- Sn4C3Ge (P3m1): PBE (remark: doubtful: it includes the strain energy of another functional's geometry) formation energy 0.7 eV per atom
- RbKH4N2 (Pm), +1.5% uniaxial strain along [100]: LDA volume 13 Å³ per atom
- monoclinic Li2TaNbO6 (C2, no. 5): PBE0@PBE computed band gap 6.5 eV
- orthorhombic InAlPAs (Pmm2, no. 25): HSE06 computed smallest direct gap 1.758 eV
- LaYO3 (P-3m1), +0.5% biaxial strain in the (10-10) plane: PBEsol energy relative to the unstrained cell 0.244 meV/atom, mean in-plane stress, positive in tension 0.511 GPa
- rhombohedral lead zirconate titanate 50/50 (R3m, no. 160): WC electron effective mass 1.18 electron masses
- monoclinic IrPt2Ni5Si8 (Pm, no. 6), -1.2% biaxial strain parallel to (001): PET-MAD-S 1.6 (machine-learned potential) energy relative to the unstrained cell 4.014 meV/atom, mean in-plane stress, positive in tension -4.175 GPa
- Zr3Mo3GaSn (R3), at 12 GPa: SevenNet-l3i5 (machine-learned potential) volume 17 Å³ per atom
- wurtzite gallium monophosphide, under uniaxial strain of -1.6% in the [0001] direction: PBEsol lattice constant a 3.841 Å, lattice constant c 6.214 Å, density 4.212 g/cm³, mean distance to the nearest neighbour 2.340 Å, shortest distance from P to its first shell of neighbours 2.340 Å, longest distance from P to its first shell of neighbours 2.347 Å; vs experimental value: GaP (P63mc): a = 3.839, c = 6.34 Å (nanostructure, powder X-ray diffraction); unstrained GaP (cubic -43m, F-43m): density = 4130 kg/m³
- monoclinic Sn2S3Se (Cm, no. 8): r²SCAN+rVV10 (remark: doubtful) electron effective mass 0.37 electron masses
- orthorhombic ZrNb4N5 (Immm, no. 71): PBE+SOC (remark: doubtful: it includes the strain energy of another functional's geometry) formation energy -1.3 eV per atom
- monoclinic MgZn3O4 (Pm, no. 6), +4.5% shear deformation between [100] and [001]: PBE+D3 hole mass (harmonic mean over directions) 0.652 m_e
- monoclinic FeNiO2 (C2/m, no. 12): PBEsol largest spin moment on one atom 3.307 μB
- trigonal Ga4TeSe3 (P3m1, no. 156), under uniaxial strain of +0.5% in the [0001] direction: PBE+D3(BJ) (remark: without LO-TO splitting) highest zone-center phonon 296 cm⁻¹
- trigonal Ge2SbAlTe5 (P3m1, no. 156): HSEsol computed band gap 0.3 eV
- ZrNbCN (P4/mmm), +3.6% biaxial strain in the (001) plane: PBEsol (remark: without LO-TO splitting) highest zone-center phonon 639 cm⁻¹
- cubic ZnSc2O4 (Fd-3m, no. 227): MACE-MPA-0 (machine-learned potential) bulk modulus 158 GPa
- SbVTe4, 2D slab, uniaxially strained in-plane by -1.5%, normal to a shortest lattice vector: PBEsol magnetic moment 0.2 μB per atom
- orthorhombic WMo (Cmmm, no. 65), +1.5% biaxial strain parallel to (010): EAM (force field) energy relative to the unstrained cell 10.87 meV/atom, mean in-plane stress, positive in tension 7.118 GPa
- monoclinic BaCaMg4P4 (P2/m, no. 10), (100)-plane biaxial strain: +3%, cell clamped out of plane: HSE06@PBE computed smallest direct gap 1.997 eV
- InGaAs2 (P3m1): PBE (remark: without LO-TO splitting) highest zone-center phonon 233 cm⁻¹
- hcp elemental cadmium, -3% biaxial strain parallel to (0001): PBEsol (remark: doubtful: the k-mesh, or the interpolation on it, may be too coarse) density of states within about 0.2 eV of the Fermi level 0.198 states/eV per atom, mean Fermi velocity 15.12 10⁵ m/s, energy relative to the unstrained cell 28.47 meV/atom, mean in-plane stress, positive in tension -7.633 GPa
- orthorhombic AlMoPt2 (Pmm2, no. 25): PBEsol+SOC (remark: doubtful: it includes the strain energy of another functional's geometry) formation energy -0.5 eV per atom
- YNbO4 (Cmmm): PET-OMat-S (machine-learned potential) lowest optical phonon at the zone centre (negative if imaginary) -219.0 cm⁻¹
- tetragonal Pb2HfNbO6 (P4/mmm, no. 123), +1.2% biaxial strain parallel to (110): PBEsol density of states within about 0.2 eV of the Fermi level 0.437 states/eV per atom, energy relative to the unstrained cell 4.099 meV/atom, mean in-plane stress, positive in tension 4.255 GPa
- wurtzite boron nitride: LDA static dielectric constant 7; vs experimental value: BN (phase not stated): static permittivity = 7.1
- GeS, sheet, +1.2% biaxial strain in its plane: r²SCAN computed smallest direct gap 2.145 eV
- tetragonal tetrafluorogermane (I4/mmm, no. 139), under 2 GPa: r²SCAN+D3(BJ) volume 11 Å³ per atom; vs experimental value: GeF4 (I-43m) at ambient pressure: volume = 16.50 Å³/atom (diffraction)
- ErHfC4 (Pmmm), +1.5% biaxial strain in the (010) plane: PBEsol density of states within about 0.2 eV of the Fermi level 0.896 states/eV per atom, spin polarisation near the Fermi level -78.29 %, largest spin moment on one atom 2.353 μB, energy relative to the unstrained cell 6.682 meV/atom, mean in-plane stress, positive in tension 6.967 GPa
- Pb3SnTi2O9 (P4/mmm): HSEsol computed band gap 2.9 eV
- monoclinic MgZnO2 (C2/m, no. 12), under uniaxial strain of -1.2% in the [100] direction: rigid-ion Morse (force field) energy relative to the unstrained cell 1.201 meV/atom, uniaxial stress, positive in tension -3.395 GPa
- trigonal PbZnTe2 (P3m1, no. 156): vdW-DF-cx volume 36 Å³ per atom